Computed values

hexagonal Sc2MoB6 in P6/mmm by isotropic Eliashberg theory in r²SCAN => superconducting critical temperature Tc (isotropic Migdal–Eliashberg, r2SCAN) 0.0 K
hexagonal YRh3B2 in P6/mmm by isotropic Eliashberg theory in r²SCAN => superconducting critical temperature Tc (isotropic Migdal–Eliashberg, r2SCAN) 4.4 K
cubic ThPo in Pm-3m by isotropic Eliashberg theory in r²SCAN => superconducting critical temperature Tc (isotropic Migdal–Eliashberg, r2SCAN) 0.0 K
YC4 in Cmcm by isotropic Eliashberg theory in r²SCAN => superconducting critical temperature Tc (isotropic Migdal–Eliashberg, r2SCAN) 0.4 K
hexagonal Zr6RuBiSe in P-6 by isotropic Eliashberg theory in r²SCAN => superconducting critical temperature Tc (isotropic Migdal–Eliashberg, r2SCAN) 2.4 K
cubic Li3In in Fm-3m by isotropic Eliashberg theory in r²SCAN => superconducting critical temperature Tc (isotropic Migdal–Eliashberg, r2SCAN) 1.3 K
hexagonal SrNiSb in P-6m2 by isotropic Eliashberg theory in r²SCAN => superconducting critical temperature Tc (isotropic Migdal–Eliashberg, r2SCAN) 0.0 K
cubic Mg3GeN in Pm-3m by isotropic Eliashberg theory in r²SCAN => superconducting critical temperature Tc (isotropic Migdal–Eliashberg, r2SCAN) 3.1 K
fluorite-type AuGa2 by isotropic Eliashberg theory in r²SCAN => superconducting critical temperature Tc (isotropic Migdal–Eliashberg, r2SCAN) 1.1 K [expt.: superconducting temperature 1.12 K (C1)]
cubic CuIn2 in Fm-3m by isotropic Eliashberg theory in r²SCAN => superconducting critical temperature Tc (isotropic Migdal–Eliashberg, r2SCAN) 0.0 K
BaHg in Pm-3m by isotropic Eliashberg theory in r²SCAN => superconducting critical temperature Tc (isotropic Migdal–Eliashberg, r2SCAN) 0.4 K [expt.: superconducting temperature 2.32 K (CsCl type)]
CrB-type SrSi by isotropic Eliashberg theory in r²SCAN => superconducting critical temperature Tc (isotropic Migdal–Eliashberg, r2SCAN) 0.0 K
tetragonal BaTa2Nb2O6 in P4/mmm by isotropic Eliashberg theory in r²SCAN => superconducting critical temperature Tc (isotropic Migdal–Eliashberg, r2SCAN) 0.0 K
tetragonal NbPd in P4/mmm by isotropic Eliashberg theory in r²SCAN => superconducting critical temperature Tc (isotropic Migdal–Eliashberg, r2SCAN) 2.1 K [expt.: NbPd (CrFe type (tetragonal), P42/mnm): superconducting temperature 2 K]
TcBe2 in Fd-3m by isotropic Eliashberg theory in r²SCAN => superconducting critical temperature Tc (isotropic Migdal–Eliashberg, r2SCAN) 1.8 K
cubic Laves phase CaRh2 by isotropic Eliashberg theory in r²SCAN => superconducting critical temperature Tc (isotropic Migdal–Eliashberg, r2SCAN) 16.8 K [expt.: superconducting temperature 5.13 K (by magnetisation, resistivity and heat capacity)]